Calculated properties

InCu2Rh3 (P4/mmm, tetragonal); MS-PBEl; density of states within about 0.2 eV of the Fermi level: 0.917 states/eV per atom; spin polarisation near the Fermi level: -26.24 %; largest spin moment on one atom: 0.727 μB
CsKIn2Pb2 (P4mm), +2.25% shear strain between [100] and [001]; r²SCAN; energy relative to the unstrained cell: 0.311 meV/atom; shear stress: 0.114 GPa
Hg3MgS2Te2 (R3m, rhombohedral); B3PW91; calculated smallest direct gap: 0.239 eV
In2Si (I4/mcm); optB88-vdW (remark: doubtful: it includes the strain energy of another functional's geometry); formation energy: 0.27 eV per atom
cubic ZrBaO3; PBEsol (remark: without LO-TO splitting); highest zone-center phonon frequency: 503 cm⁻¹ [experiment: highest zone-centre phonon = 520 cm⁻¹ (cubic perovskite, ceramic, IR spectroscopy)]
ZnCu3MnHf (R3m, rhombohedral); MACE-MPA-0 (machine-learned potential) (remark: not the ground state); formation energy: -0.06 eV per atom
ordered InP0.75Sb0.25 (P3m1, trigonal); PBE0-1/3; volume: 27.5 Å³ per atom
MgO (R3m, rhombohedral), fixed ZnO cell; r²SCAN+rVV10; calculated smallest direct gap: 4.375 eV [experiment: unstrained MgO (rock-salt, Fm-3m): band gap = 7.8 eV (approximate)]
Ta3TiW4 (Cmmm); r²SCAN; density of states within about 0.2 eV of the Fermi level: 0.996 states/eV per atom
PbGe4C (P3m1), on the lattice of SnGe4C; PET-MAD-S 1.6 (machine-learned potential) (remark: without LO-TO splitting); highest zone-center phonon frequency: 620 cm⁻¹
As3BN4 (P-43m, cubic); rev-vdW-DF2; formation energy: 0.65 eV per atom
SnHgCu2SeSTe2 (P1, triclinic); r²SCAN+SOC; density of states within about 0.4 eV of the Fermi level: 0.097 states/eV per atom
rutile-type IrO2, +3% strain applied along the [001] axis; r²SCAN; resistivity at 300 K: 8.7 μΩ cm [experiment: unstrained IrO2 (P42/mnm): resistivity = 50 μΩ cm (300 K)]
Au4Se4Br3Cl (P1, triclinic); PBEsol; volume: 27.5 Å³ per atom
BiLi4K2As (Pmm2, orthorhombic); PBEsol; lowest optical phonon at the zone centre (negative if imaginary): 61.48 cm⁻¹
Li2NaP (R3m, rhombohedral); PBEsol (remark: without LO-TO splitting); highest zone-center phonon frequency: 477 cm⁻¹
Ti4C2SbTe (P-6m2, hexagonal), fixed Hf4C2SbTe cell; MS2; calculated band gap: 0.00 eV
OsK2O2BrCl3 (Fmm2, orthorhombic); r²SCAN; highest zone-centre vibration of the computed cell: 954.3 cm⁻¹
hexagonal WC (P-6m2), +2.4% uniaxial strain along [0001]; HSE12+SOC; lowest optical phonon at the zone centre (negative if imaginary): 531.5 cm⁻¹
InGa3As2P2 (Amm2); PET-MAD-S 1.6 (machine-learned potential); mean lattice thermal conductivity at 300 K: 23.72 W/(m K); mean lattice thermal conductivity at 300 K with a single isotope of each element: 24.04 W/(m K)
MoV3 (Cmcm, orthorhombic); MACE-MPA-0 (machine-learned potential); volume: 14.0 Å³ per atom
Au4Al (Cmmm); HSE06; density of states within about 0.2 eV of the Fermi level: 0.245 states/eV per atom
BiLaCs2S4 (P2/m, monoclinic); r²SCAN; mean electron effective mass: 0.41 electron masses
Mg2SnRb2Te4 (C2/m, monoclinic); PBEsol; lowest optical phonon at the zone centre (negative if imaginary): 39.72 cm⁻¹; mean electronic relative permittivity: 7.222; long-wavelength refractive index (mean over directions): 2.687